Calculations on CoPd<sub>2</sub>Pt in Cm with PBE yield a net spin moment of 0.73 μ_B/atom.

Calculations on Cd<sub>2</sub>Te<sub>3</sub>Zn in Cmc2<sub>1</sub> (ε<sub>biax</sub> = +2% in the (010) plane) with PBE yield a hole conductivity effective mass (directional harmonic mean) of 0.166 m_0, a strain energy of 5.292 meV/atom and a ⟨σ<sub>∥</sub>⟩ (tension positive) of 1.181 GPa.

With SCAN, we obtain for tungsten trisulfide in P4/nmm (at 4 gigapascals) (remark: doubtful: it includes the strain energy of another functional's geometry) an enthalpy relative to the P6/mmm phase of -8.80 meV/atom.

With PBE+U, we obtain for FeMg<sub>3</sub>Ni<sub>8</sub>O<sub>16</sub> in R3m a net spin moment of 0.50 μ_B/atom.

Calculations on Hg<sub>6</sub>PbSe<sub>7</sub> in R3m with PBE yield a theoretical density of 7.253 g/cm3, an average nearest-neighbor distance ⟨d<sub>NN</sub>⟩ of 2.731 Å, a unit-cell parameter a of 4.452 Å, a c-axis length of 78.59 Å and a mean radius of the first coordination shell around the selenium site of 2.742 Å.

As measured, Si0.5Ge0.5 (diamond-type random alloy, Fd-3m) has a highest zone-centre phonon of 490 cm⁻¹ (film, 300 K, Raman scattering). With PBEsol, we obtain for GeSi in I-4m2 (uniaxial [110] strain of +2%) (remark: without LO-TO splitting) a highest optical phonon frequency at Γ of 467 cm-1.

Calculations on CdMg<sub>3</sub>O<sub>8</sub>Zn<sub>4</sub> in Pm with r²SCANh yield a calculated direct band gap of 2.220 eV.

Calculations on beta-Li2SO4 in P21/c (-1.5% uniaxial strain along [010]) with PBEsol yield a m<sub>e</sub>* of 0.64 m_0.

With r²SCAN0, we obtain for GeO<sub>8</sub>Si<sub>3</sub> in P2/m (in the SnSi<sub>3</sub>O<sub>8</sub> lattice) a calculated bandgap of 5.71 eV.

With PBEsol, we obtain for InLiS in C2/m a D(E) averaged from about 0.4 eV below to about 0.4 eV above E<sub>F</sub> of 0.142 states/eV per atom.

Calculations on Co<sub>2</sub>Ni<sub>2</sub>RuSi<sub>10</sub> in R3m (ε<sub>biax</sub> = +3.6% in the (0001) plane) with PBEsol yield a unit-cell parameter a of 3.917 Å, a c-axis length of 46.24 Å, a theoretical density of 5.004 g/cm3, an average nearest-neighbor distance ⟨d<sub>NN</sub>⟩ of 2.319 Å, a d<sub>min</sub>(Co–first shell) of 2.241 Å and a maximum distance from Co to its first-shell neighbors of 2.374 Å.

With LDA, we obtain for CsCl-type RuSi in Pm-3m a volume per atom of 12.2 Å3/atom.